## α-quartz germania
DFT-PBEsol results
volume: 13.6 Å^3/atom
expt.: volume 13.53 Å³/atom (diffraction)

## tetragonal AlIn2Ga5As8 (I-4m2)
r2SCAN+D3(BJ)-ATM results
volume: 23.9 Å^3/atom

## SnCuO2 (P4mm)
PBE+D3(BJ) results
volume: 15.1 Å^3/atom

## half-Heusler ScAuSn (F-43m)
SCAN results
volume: 22.0 Å^3/atom
expt.: volume 22.04 Å³/atom (diffraction)

## zincblende cuprous chloride (F-43m)
PET-MAD-S 1.6+D3(BJ) (machine-learned potential) results
volume: 18.8 Å^3/atom
expt.: volume 19.90 Å³/atom (diffraction)

## monoclinic Sc2AlB5N8 (Cm)
PET-OMat-S (machine-learned potential) results
volume: 9.0 Å^3/atom

## NiRuSi4 (P4/mmm)
DFT-PBE results
volume: 14.3 Å^3/atom

## monoclinic Sb4As2PNF2 (Cm)
PET-MAD-S 1.6 (machine-learned potential) results
volume: 23.0 Å^3/atom

## rhombohedral Ga2NAs (R3m)
DFT-PBE results
volume: 17.4 Å^3/atom

## rutile-type tungsten dioxide
PET-OMAD-S (machine-learned potential) results
volume: 11.0 Å^3/atom
expt.: WO2 (P21/c): volume 11.09 Å³/atom (diffraction)

## orthorhombic NbWGe2Si2 (Amm2)
DFT-PBE results
volume: 15.1 Å^3/atom

## tetragonal perovskite strontium stannate
rigid-ion Morse (force field) results
volume: 13.4 Å^3/atom
expt.: SrSnO3 (Pnma): volume 13.13 Å³/atom (diffraction)

## monoclinic SnGeS2Se2 (C2/m)
DFT (LDA) results
volume: 22.0 Å^3/atom

## HfVSi2Ge2 (F222)
SevenNet-0 (machine-learned potential) results
volume: 15.4 Å^3/atom

## monoclinic NbOBrI (C2)
MACE-MPA-0+D3(BJ) (machine-learned potential) results
volume: 25.8 Å^3/atom

## MoReS4 (Pmma)
PBE+D3(BJ) results
volume: 17.0 Å^3/atom

## orthorhombic NbMo (Cmmm)
PET-MAD-S 1.6 (machine-learned potential) results
volume: 16.8 Å^3/atom

## rhombohedral Na2HfWO6 (R-3)
PET-OMat-S (machine-learned potential) results
volume: 12.4 Å^3/atom

## orthorhombic strontium zinc oxide (Pnma)
DFT-PBEsol results
volume: 13.5 Å^3/atom
expt.: volume 13.90 Å³/atom (diffraction)

## monoclinic PtCu5 (C2/m)
DFT-PBE results
volume: 12.7 Å^3/atom

## FeAs2 (Pnnm)
PET-OMat-S+D3(BJ) (machine-learned potential) results
volume: 14.8 Å^3/atom
expt.: volume 15.23 Å³/atom (diffraction)

## cubic manganese metal (Im-3m)
DFT-PBEsol results
remark: doubtful
volume: 10.4 Å^3/atom
expt.: Mn (I-43m): volume 12.20 Å³/atom (diffraction)

## monoclinic ScCu3In2O6 (C2/m)
DFT-PBEsol results
volume: 13.4 Å^3/atom

## AuCu3-type ScIn3 (Pm-3m)
DFT-PBEsol results
volume: 22.1 Å^3/atom
expt.: volume 22.18 Å³/atom (diffraction)